First-principles data

Task: estimate the DFT-HSE06 result for Ba$_2$MgSeO$_6$ (space group Fm$\bar{3}$m, #225) (-2.4% biaxial strain in the (001) plane).
Answer: calculated E$_g$ (direct) 2.670 eV and median of the optical transition energies 11.59 eV

Task: estimate the DFT-HSE06 result for AgIn3As2S2 (space group P-4m2).
Answer: calculated E$_g$ (direct) 0.741 eV

Q: What does DFT-HSE06 give for MgP$_2$O$_6$ (space group P$\bar{3}$1m, #162)?
A: The calculated E$_g$ (direct) is 8.797 eV, the modulus of rigidity (Hill average) is 124.0 GPa, the VRH Young's modulus is 305.7 GPa, the c$_{11}$ is 541.6 GPa, the c$_{12}$ is 162.7 GPa and the c$_{13}$ is 55.17 GPa.

Task: estimate the DFT-HSE06 result for CdMgSeTe (space group Pmn2$_1$, #31).
Answer: calculated E$_g$ (direct) 1.957 eV and harmonic mean of the directional hole effective masses 0.493 m_0

Q: What does DFT-HSE06 give for CsRbK$_4$Br$_6$ (space group C2/m, #12)?
A: The calculated E$_g$ (direct) is 5.442 eV.

Q: What does DFT-HSE06 give for In$_2$AlB$_2$N$_5$ (space group Cm, #8)?
A: The calculated E$_g$ (direct) is 2.490 eV.

Q: What does DFT-HSE06 give for BaRhO6I (space group P312) (at 5 GPa) (remark: doubtful: two programs disagree under PBEsol)?
A: The calculated E$_g$ (direct) is 3.940 eV.

Task: estimate the HSE06@PBE result for AgInTeS (space group I2$_1$2$_1$2$_1$, #24) (+2% uniaxial strain along [100], other dimensions held).
Answer: calculated E$_g$ (direct) 1.032 eV

Task: estimate the GW (G0W0 from HSE06) result for SnGe11Si2 (space group R3m) (at 4 GPa) (remark: doubtful).
Answer: calculated E$_g$ (direct) 0.767 eV

Q: What does HSEsol give for TlHBr$_2$ (space group I4/mcm, #140)?
A: The calculated E$_g$ (direct) is 3.312 eV and the harmonic mean of the directional hole effective masses is 0.592 m_0.

Task: estimate the DFT-HSE06 result for AlGaWO$_6$ (space group P$\bar{3}$1c, #163).
Answer: calculated E$_g$ (direct) 4.074 eV and harmonic mean of the directional hole effective masses 0.984 m_0

Q: What does mBJ give for GaF3 (space group R-3c)?
A: The calculated E$_g$ (direct) is 8.746 eV.
As measured, GaF3 (R-3c) has a band gap of 9.8 eV.

Q: What does DFT-HSE06 give for Zn$_4$SSe$_2$Te (space group P$\bar{4}$m2, #115)?
A: The calculated E$_g$ (direct) is 2.231 eV.

Q: What does DFT-HSE06 give for Pb$_2$ZrO$_2$Se$_2$ (space group I4/mmm, #139)?
A: The calculated E$_g$ (direct) is 2.169 eV and the harmonic mean of the directional hole effective masses is 0.257 m_0.

Task: estimate the GFN1-xTB (tight binding) result for rhombohedral MoS$_2$ (+4.5% shear strain between [11-20] and [0001]) (remark: doubtful: it relaxed to a cell whose proportions differ from the given one's by over 8%).
Answer: calculated E$_g$ (direct) 1.375 eV

Task: estimate the DD-PBE0 result for C5H11NO2 (space group P21/c).
Answer: calculated E$_g$ (direct) 9.869 eV

Q: What does DFT-r2SCAN give for Cs$_2$UO$_4$ (space group I4/mmm, #139) (+2.25% biaxial strain in the (001) plane, other dimensions held)?
A: The calculated E$_g$ (direct) is 2.039 eV.

Q: What does DFT (LDA) give for α-B$_2$O$_3$ (space group P3$_1$21, #152) (started as P3121)?
A: The calculated E$_g$ (direct) is 6.508 eV.

Task: estimate the DFT-HSE06 result for cinnabar CdTe.
Answer: calculated E$_g$ (direct) 1.037 eV
Experimentally, CdTe (F-43m) has a band gap of 1.49 eV (300 K).

Task: estimate the DFT-HSE06 result for MgPb$_3$Sn$_2$Se$_6$ (space group P3m1, #156) (+2% uniaxial strain along [11-20]).
Answer: calculated E$_g$ (direct) 0.389 eV

Task: estimate the DFT-r2SCAN result for K$_2$GeBr$_6$ (space group I4/m, #87).
Answer: calculated E$_g$ (direct) 1.337 eV

Task: estimate the MS0 result for BaSr$_2$CaS$_4$ (space group Cmmm, #65).
Answer: calculated E$_g$ (direct) 2.971 eV

Q: What does PBE0 give for HfSnSe$_4$ (space group P$\bar{3}$m1, #164) (+1% biaxial strain in the (0001) plane)?
A: The calculated E$_g$ (direct) is 2.497 eV.

Q: What does DFT-HSE06 give for BaNaAlF$_6$ (space group P312, #149) (at 1.5 GPa)?
A: The calculated E$_g$ (direct) is 9.027 eV.

Task: estimate the DFT-HSE06 result for NiN$_4$H$_6$O$_4$ (space group C2/m, #12).
Answer: calculated E$_g$ (direct) 3.718 eV and median of the optical transition energies 9.076 eV

Q: What does M06-SX give for CdHfF$_6$ (space group R$\bar{3}$, #148)?
A: The calculated E$_g$ (direct) is 9.302 eV.

Task: estimate the GLLB-SC result for BeHg$_3$S$_4$ (space group I$\bar{4}$2m, #121).
Answer: calculated E$_g$ (direct) 1.293 eV

Q: What does DFT-HSE06 give for Cs2RbIrO6 (space group Fm-3m)?
A: The calculated E$_g$ (direct) is 1.515 eV.

Task: estimate the HSE06+D3 result for Sr$_2$CaBr$_6$ (space group C2/m, #12).
Answer: calculated E$_g$ (direct) 5.473 eV

Q: What does B1WC give for N (space group Cmcm) (at 4.5 GPa)?
A: The calculated E$_g$ (direct) is 8.351 eV.
Measurements on N2 (Pa-3) find an optical gap of 8.5 eV (film, 6 K, VUV absorption).

Task: estimate the rev-vdW-DF2 result for SnPbSSe (space group Pm, #6).
Answer: calculated E$_g$ (direct) 0.868 eV

Q: What does r2SCANh give for ordered Ba$_{0.8}$Ca$_{0.2}$Te (space group R$\bar{3}$m, #166)?
A: The calculated E$_g$ (direct) is 2.903 eV.